formula; symmetry; system; theory; remark; result; observed
ZrRuN2; R-3m; -3% uniaxial strain along [11-20]; PBEsol; -; "lattice constant c 13.39 Å; density 8.955 g/cm³; mean distance to the nearest neighbour 2.153 Å; shortest distance from Ru to its first shell of neighbours 2.129 Å; longest distance from Ru to its first shell of neighbours 2.153 Å; mean transverse strain 0.936 %"; -
MnFeNi6; P4/mmm; +0.5% biaxial strain in the (100) plane; PBEsol; -; "lattice constant c 7.038 Å; density 8.927 g/cm³; mean distance to the nearest neighbour 2.460 Å; shortest distance from Fe to its first shell of neighbours 2.455 Å; longest distance from Fe to its first shell of neighbours 2.473 Å; strain normal to the (100) plane -0.560 %"; -
Ag2In; P63/mmc; at 10 GPa; r²SCAN; doubtful; lattice constant c 5.601 Å; -
ZrSeTe; R3m; -; PBE+D3(BJ); doubtful; lattice constant c 19.79 Å; -
LiInS2; P3m1; -; PBEsol; doubtful; lattice constant c 6.545 Å; -
TiTaMo6; P4/mmm; +3% uniaxial strain along [100]; PBE; -; "lattice constant c 6.327 Å; density 10.30 g/cm³; mean distance to the nearest neighbour 2.718 Å; shortest distance from Ti to its first shell of neighbours 2.713 Å; longest distance from Ti to its first shell of neighbours 2.798 Å; mean transverse strain -0.952 %"; -
tetragonal PbTiO3; P4mm; +0.8% biaxial strain in the (110) plane; PBEsol; doubtful; lattice constant c 4.292 Å; unstrained PbTiO3 (P4mm): a = 3.904, c = 4.157 Å (295 K, experimental ambient value quoted from Joseph et al.)
bct Sn; I4/mmm; -; PBEsol; doubtful; lattice constant c 4.252 Å; a = 3.182, c = 5.831 Å (diffraction)
Ag2Li4BiSb; P4/nmm; -0.5% uniaxial strain along [100]; PBEsol; -; "lattice constant c 15.15 Å; density 6.735 g/cm³; mean distance to the nearest neighbour 2.858 Å; shortest distance from Bi to its first shell of neighbours 2.902 Å; longest distance from Bi to its first shell of neighbours 3.057 Å; mean transverse strain 0.165 %"; -
Pb3C2Ge; P3m1; -; rev-vdW-DF2; doubtful; lattice constant c 20.57 Å; -
delta′-NbN; P63/mmc; -2% biaxial strain in the (10-10) plane; PBEsol; -; "lattice constant c 5.396 Å; density 8.749 g/cm³; mean distance to the nearest neighbour 2.165 Å; shortest distance from N to its first shell of neighbours 2.165 Å; longest distance from N to its first shell of neighbours 2.185 Å; strain normal to the (10-10) plane 1.341 %"; "unstrained NbN (phase not stated): density 8.41 g/cm³ (X-ray); unstrained NbN (δ', anti-NiAs type, P63/mmc): a = 2.968, c = 5.549 Å (298 K)"
InGa2Al3N6; P3m1; -1.6% biaxial strain in the (10-10) plane; PBE; -; "lattice constant c 15.56 Å; density 4.998 g/cm³; mean distance to the nearest neighbour 1.920 Å; shortest distance from Ga to its first shell of neighbours 1.956 Å; longest distance from Ga to its first shell of neighbours 1.969 Å; strain normal to the (10-10) plane 1.058 %"; -
ReRu3; P63/mmc; +1.5% biaxial strain in the (10-10) plane; PBEsol; -; "lattice constant c 4.347 Å; density 14.65 g/cm³; mean distance to the nearest neighbour 2.673 Å; shortest distance from Ru to its first shell of neighbours 2.671 Å; longest distance from Ru to its first shell of neighbours 2.759 Å; strain normal to the (10-10) plane -0.945 %"; -
CoNiCu; I4mm; +1% biaxial strain in the (100) plane; PBEsol; -; "lattice constant c 10.69 Å; density 9.242 g/cm³; mean distance to the nearest neighbour 2.428 Å; shortest distance from Co to its first shell of neighbours 2.418 Å; longest distance from Co to its first shell of neighbours 2.536 Å; strain normal to the (100) plane -0.642 %"; -
Sc2BiFeO6; R3; +4.5% biaxial strain in the (11-20) plane; PBEsol; -; "lattice constant c 14.86 Å; density 5.904 g/cm³; mean distance to the nearest neighbour 2.041 Å; shortest distance from Bi to its first shell of neighbours 2.323 Å; longest distance from Bi to its first shell of neighbours 2.433 Å; strain normal to the (11-20) plane -3.979 %"; -
In5P4Sb; R3m; -2% biaxial strain in the (11-20) plane; PBEsol; -; "lattice constant c 51.17 Å; density 5.139 g/cm³; mean distance to the nearest neighbour 2.542 Å; shortest distance from Sb to its first shell of neighbours 2.708 Å; longest distance from Sb to its first shell of neighbours 2.778 Å; strain normal to the (11-20) plane 1.664 %"; -